{"formula": "Ca2GeTe3", "sg": "P-3m1", "xc": "PET-OMAD-S (machine-learned potential)", "bulk modulus K [GPa]": 40}
{"formula": "ZrPt₂Cu", "sg": "I4/mmm, tetragonal", "xc": "PBEsol", "bulk modulus K [GPa]": 215}
{"formula": "ZrTi3N2", "sg": "Imma", "xc": "PBEsol", "bulk modulus K [GPa]": 206}
{"formula": "AgRuAu₂", "sg": "I4̄m2, tetragonal", "xc": "PBEsol", "bulk modulus K [GPa]": 176}
{"formula": "Cs₂BaMg₂S₄", "sg": "C2/m, monoclinic", "xc": "PBEsol", "bulk modulus K [GPa]": 22}
{"formula": "CsLi₂Sb", "sg": "R3̄m, rhombohedral", "xc": "PBEsol", "bulk modulus K [GPa]": 17}
{"formula": "L12 ScAl3", "sg": "Pm-3m", "measured": "bulk modulus = 91.5 GPa (L12 ordered cubic, 298 K)", "xc": "r²SCAN", "bulk modulus K [GPa]": 94}
{"formula": "MoCo₄", "sg": "I4/m, tetragonal", "xc": "PBEsol", "bulk modulus K [GPa]": 250}
{"formula": "ZrTaNb", "sg": "P3m1, trigonal", "xc": "PBEsol", "bulk modulus K [GPa]": 151}
{"formula": "LaY", "sg": "P4/mmm", "xc": "PET-OMAD-S (machine-learned potential)", "bulk modulus K [GPa]": 30}
{"formula": "Ba₂CaH₆", "sg": "Fm3̄m, cubic", "xc": "optB88-vdW", "bulk modulus K [GPa]": 28}
{"formula": "CaAuRuSi₂", "sg": "I4̄m2, tetragonal", "xc": "HSE06", "bulk modulus K [GPa]": 131}
{"formula": "CaICl", "sg": "C2/m, monoclinic", "xc": "LDA", "bulk modulus K [GPa]": 19}
{"formula": "AgHg₂AlTe₄", "sg": "I4̄2m, tetragonal", "xc": "PBEsol", "bulk modulus K [GPa]": 46}
{"formula": "CsKPt₃Se₄", "sg": "Fmm2, orthorhombic", "xc": "PBEsol", "bulk modulus K [GPa]": 18}
{"formula": "ReMn2Ga", "sg": "Fm-3m", "xc": "MACE-MPA-0 (machine-learned potential)", "bulk modulus K [GPa]": 214}